Simulation summary

We ran GGA-PBEsol on TaNb2Co9 (R-3m) and found that its cell volume per atom is 11.5 Å³/atom.

When YSiTe₃ (#162) is calculated with HSE06+D3, the cell volume per atom is 33.7 Å³/atom.

We ran HSE on Cs₃AgO (#194) and found that its cell volume per atom is 44.4 Å³/atom.

We ran GGA-PBEsol on Ni8Sn2Sb (Immm) and found that its cell volume per atom is 13.2 Å³/atom.

When MgBe₂N₂ (#164) is calculated with r²SCAN, the cell volume per atom is 7.6 Å³/atom. Experimentally, it has a volume of 7.70 Å³/atom (diffraction).

When aluminium (#166) is calculated with MEAM (force field), the cell volume per atom is 16.6 Å³/atom. Experiment gives Al (Fm-3m) a volume of 16.41 Å³/atom (diffraction).

When Ni3Pb (Pm-3m) is calculated with r²SCAN, the cell volume per atom is 13.3 Å³/atom.

We ran PET-MAD-S 1.6 (machine-learned potential) on PdTl₂Br₂Cl₄ (#139) and found that its cell volume per atom is 27.5 Å³/atom.

We ran r2SCAN+D3(BJ)-ATM on strontium hydride iodide (#129) and found that its cell volume per atom is 26.3 Å³/atom. In experiments on it, the volume is 26.91 Å³/atom (diffraction).

We ran r²SCAN on ScCuGe (#189) and found that its cell volume per atom is 16.1 Å³/atom.

We ran GGA-PBEsol on Fe₃Ga₂ (#166) and found that its cell volume per atom is 12.0 Å³/atom.

We ran r²SCAN on HfZr₂Sc₃CoBi₂ (#38) and found that its cell volume per atom is 22.0 Å³/atom.

When Mg2Cd2S3Te (R3m) is calculated with GGA-PBEsol, the cell volume per atom is 26.0 Å³/atom.

We ran MACE-MPA-0 (machine-learned potential) on Mg₂Cd₃S₃Se₂ (#44) and found that its cell volume per atom is 26.5 Å³/atom.

When W₂Mo₃S₅Se₅ (#8) is calculated with r2SCAN+rVV10, the cell volume per atom is 19.4 Å³/atom.

When CaAu₂GeS₄ (#23) is calculated with r²SCAN, the cell volume per atom is 24.0 Å³/atom.

We ran r²SCAN on Sr4Al3In (Pm) and found that its cell volume per atom is 38.2 Å³/atom.

We ran GGA-PBEsol on calcium zirconium trioxide (#140) and found that its cell volume per atom is 13.0 Å³/atom. Experiment gives CaZrO3 (Pm-3m) a volume of 12.99 Å³/atom (diffraction).

When LiLuSTe (#156) is calculated with r²SCAN, the cell volume per atom is 25.6 Å³/atom.

We ran HSE on BaSrZnBi₂ (#36) and found that its cell volume per atom is 35.9 Å³/atom.

When ZrTiC₂ (#166) is calculated with r²SCAN, the cell volume per atom is 11.6 Å³/atom.

We ran HSE on MgTl₂SiSe₄ (#121) and found that its cell volume per atom is 27.2 Å³/atom.

We ran PET-OMat-S (machine-learned potential) on AgCdInS₃ (#8) and found that its cell volume per atom is 25.6 Å³/atom.

When VPt₄Pd₂ (#12) is calculated with r²SCAN, the cell volume per atom is 14.8 Å³/atom.

When CuAuAgIn₂Sn (#25) is calculated with GGA-PBEsol, the cell volume per atom is 21.1 Å³/atom.

When IrCoCuAl (F-43m) is calculated with GGA-PBEsol, the cell volume per atom is 12.2 Å³/atom.

When Cd₂SnGeAs₄ (#5) is calculated with GGA-PBEsol, the cell volume per atom is 26.4 Å³/atom.

When astatine (#64) is calculated with HSE06+D3, the cell volume per atom is 47.9 Å³/atom.

When BeCd₃Te₂Se₂ (#35) is calculated with HSE, the cell volume per atom is 28.5 Å³/atom.

When Li2SrSe2 (P-3m1) is calculated with r²SCAN, the cell volume per atom is 23.2 Å³/atom.

When Zn₂AgF₅ (#63) is calculated with HSE, the cell volume per atom is 13.4 Å³/atom.

When HfWTi₂O₈ (#65) is calculated with r²SCAN, the cell volume per atom is 11.2 Å³/atom.